Computed values

When orthorhombic VLuPO [Pmma] is calculated with DFT (r2SCAN), the volume per atom is 16.9 Å³ per atom.
We ran r2SCAN+D3(BJ) on Hf4Ti2SiGe3 [Amm2] (+2.4% uniaxial strain along [100]) and found that its N(E) within ~0.2 eV of E$_F$ is 0.769 states/eV per atom, its total energy per atom referenced to zero strain is 5.969 meV per atom and its uniaxial tensile stress (negative in compression) is 4.423 GPa.
We ran DFT-PBEsol on hexagonal Fe$_7$Mo [P$\bar{6}$m2] and found that its incompressibility is 272 GPa.
We ran DFT-PBEsol on gamma-TaNO and found that its volume per atom is 13.4 Å³ per atom. As measured, TaNO (C2/m) has a volume of 13.51 Å³/atom (diffraction).
We ran WC on tetragonal Ti$_2$LaBaO$_6$ [P4/mmm] and found that its N(E) within ~0.2 eV of E$_F$ is 0.266 states/eV per atom.
We ran SCAN+rVV10 on C14H24N2NiO15P4 [C2/c] and found that its net magnetic moment μ is 0.03 μ_B/atom.
When tetragonal Cd$_2$ZnS$_2$Se [I4mm] is calculated with vdW-DF3-opt2, the N(E) within ~0.2 eV of E$_F$ is 0.185 states/eV per atom.
We ran HSEsol on rhombohedral RuSn$_2$HfBa$_4$O$_{12}$ [R$\bar{3}$m] and found that its computed E$_g$ is 2.20 eV.
When hexagonal Co$_5$Ca [P6/mmm] is calculated with PET-OMat-S (machine-learned potential), the volume per atom is 14.0 Å³ per atom.
When Mn2B [I4/mcm] (-1.5% biaxial strain in the (001) plane) is calculated with MACE-MPA-0 (machine-learned potential), the volume per atom is 8.7 Å³ per atom. Experiment gives unstrained Mn2B (I4/mcm) a volume of 9.29 Å³/atom (diffraction).
When monoclinic ZrTeS$_4$ [P2/m] is calculated with vdW-DF-cx, the ΔH$_f$ is -1.03 eV per atom.
We ran DFT (LDA) on rhombohedral RbBrI$_6$ [R$\bar{3}$m] and found that its hole effective mass m$_h$* harmonically averaged over directions is 1.413 mₑ.
When tetragonal AlAgCo$_2$ [P4/mmm] is calculated with DFT (r2SCAN), the net magnetic moment μ is 0.69 μ_B/atom.
We ran evGW@r2SCAN on trigonal SiC [P3m1] and found that its computed smallest valence-to-conduction band gap at the same k-point is 4.069 eV. Experiment gives SiC (cubic, F-43m) a smallest direct gap of 6.0 eV (300 K).
When tetragonal CrRuLaSi$_2$ [I$\bar{4}$m2] is calculated with DFT (LDA), the ΔH$_f$ is -0.60 eV per atom.
We ran DFT-PBEsol on α-Zn$_3$P$_2$ [P4$_2$/nmc] ([001] axis strained uniaxially by -2.4%) and found that its total energy per atom referenced to zero strain is 2.314 meV per atom and its uniaxial tensile stress (negative in compression) is -1.579 GPa.
When tetragonal Sc$_4$CGa$_2$ [I4/mmm] is calculated with DFT-PBEsol, the N(E) within ~0.2 eV of E$_F$ is 0.403 states/eV per atom, the C11 is 190.2 GPa, the C12 is 13.89 GPa, the C13 is 53.79 GPa, the C33 is 128.1 GPa and the C44 is -7.76 GPa.
We ran PBEsol+DMFT on CrMn2Pt [Fm-3m] and found that its largest screened d-shell local moment in the paramagnetic phase is 4.251 μ_B and its max. instantaneous d moment is 4.355 μ_B.
We ran rVV10 on monoclinic ordered ZrSe$_{1.25}$S$_{0.75}$ [Pm] and found that its VRH shear modulus G is 17.31 GPa, its VRH-averaged elastic modulus E is 44.57 GPa and its Poisson's ratio (Hill) is 0.288.
When hexagonal AlGaCa [P6$_3$/mmc] (at the lattice parameters of CaGaSn) is calculated with AM05, the computed E$_g$ is 0.00 eV.
When rhombohedral ordered Hf$_{0.75}$Ti$_{0.25}$O$_2$ [R$\bar{3}$m] (pressurized to 12 GPa) is calculated with TM, the computed E$_g$ is 2.17 eV.
We ran MN15-L on tetragonal Al$_4$PtNiIr$_4$Mn$_2$Hf$_4$ [I$\bar{4}$2m] and found that its computed E$_g$ is 0.00 eV.
When monoclinic Al$_5$NAs$_2$Sb$_2$ [Cm] is calculated with DFT (r2SCAN), the N(E) within ~0.2 eV of E$_F$ is 0.064 states/eV per atom.
When monoclinic In$_2$ZnCa$_2$ [C2/m] is calculated with hybrid DFT (HSE06), the computed E$_g$ is 0.00 eV.